carbon dioxide (CO2) (space group R-3c), at 2 GPa; r2SCAN+rVV10; volume 12.0 A^3/atom; vs measured: CO2 (Pa-3) at ambient pressure: volume 14.82 Å³/atom (150 K, diffraction)